Calculated properties

At the GGA-PBEsol level, tetragonal PdCoGeSi [P4mm, no. 99] shows a magnetic moment of 0.03 μ_B/atom.

At the PBE+U level, MgZnMnO4 [Imma, no. 74] shows a magnetic moment of 0.00 μ_B/atom.

At the optB88-vdW level, WVS2Se2 [P3m1, no. 156] shows a magnetic moment of 0.13 μ_B/atom.

According to r²SCAN, B2 SmCd has a magnetic moment of 2.98 μ_B/atom. Experiment gives SmCd (Pm-3m) a saturation moment per atom of 0.025 μB (polycrystal, 77 K, magnetization).

At the r²SCAN level, a two-dimensional crystal of vanadium(IV) sulfide (VS<sub>2</sub>) shows a magnetic moment of 0.34 μ_B/atom.

According to GGA-PBEsol, hexagonal PdNi [P-6m2, no. 187] (biaxially strained by +2.25% in the (10-10) plane, cell otherwise fixed) has a magnetic moment of 0.55 μ_B/atom.

According to LDA, rhombohedral MgMnAs<sub>2</sub> [R3m, no. 160] has a magnetic moment of 0.62 μ_B/atom.

According to GGA-PBE, monoclinic Hf<sub>18</sub>Co<sub>5</sub>Sn<sub>3</sub>Si [Pm, no. 6] has a magnetic moment of 0.00 μ_B/atom.

According to r²SCAN, tetragonal EuIn<sub>2</sub>Si<sub>2</sub> [P4mm, no. 99] (under uniaxial strain of +2.4% in the [001] direction) has a magnetic moment of 1.39 μ_B/atom.

According to GGA-PBEsol, tetragonal La<sub>2</sub>MnSb<sub>4</sub> [P-4m2, no. 115] (+3.6% shear, axes [100] and [001]) has a magnetic moment of 0.00 μ_B/atom.

According to WC, tetragonal Co<sub>7</sub>PtPd<sub>6</sub> [P4/mmm, no. 123] (P = 8 GPa) has a magnetic moment of 1.08 μ_B/atom.

At the r²SCAN level, monoclinic CsMnSn<sub>3</sub>O<sub>8</sub> [Pc, no. 7] shows a magnetic moment of 0.31 μ_B/atom.